Calculated properties

[r2SCAN] Zr₄InSnN₂ [P6̄m2, hexagonal]: DOS at the Fermi level = 0.43 per eV per atom
[r2SCAN] Pd2Si [P-62m]: unscreened Drude plasma energy = 4.51 eV, smallest principal Drude plasma energy ħω_p = 4.22 eV, first (lowest) plasmon energy = 16.40 eV, solar absorptance at zero transmittance = 46 %, visible light transmission (VLT) through a 10 nm film = 21 %, bandwidth of hyperbolic dispersion = 0.00 eV; vs expt.: plasma energy = 2.8 eV (Drude fit to optical constants)
[r2SCAN] Bi₂ReO₆ [Aea2, orthorhombic]: Drude plasma energy ħΩ_p = 2.28 eV, √⟨v_F²⟩ = 2.99 ×10⁵ m/s, ρ0 × λ = 38.4 ×10⁻¹⁶ Ω m², lowest Drude plasma frequency = 0.37 eV, plasma frequency along the direction where it is highest = 2.82 eV, resistivity scaling figure of merit ρλ for the best axis = 24.8 ×10⁻¹⁶ Ω m²
[r2SCAN] Ba2CaSn6 [P-3m1]: electronic density of states N(EF) with SO coupling = 0.51 per eV per atom
[r²SCAN+rVV10] alpha-InCl [P2₁3, cubic]: C11 = 25.4 GPa, C12 = 17.9 GPa, C44 = 8.0 GPa
[r2SCAN] Pt6Al2B [Fm-3m]: Pt 5d contribution to N(EF) in states per eV per Pt atom = 0.44, Al 3p contribution to N(EF) in states per eV per Al atom = 0.40, B 2p contribution to N(EF) in states per eV per B atom = 0.21
[r2SCAN] InGaSn2 [P4/mmm]: bandwidth of hyperbolic dispersion = 0.00 eV, average interband contribution to Im(ε) in the 800–2500 nm range = 46
[r²SCAN+U+rVV10] Cu₂PtF₆ [C2/c, monoclinic]: EFG tensor eigenvalue Vzz for Cu = -15.5 ×10²¹ V/m², quadrupole asymmetry parameter for copper = 0.12, magnitude of the Cu quadrupole coupling constant = 82.2 MHz, highest-frequency Cu NQR line = 41.2 MHz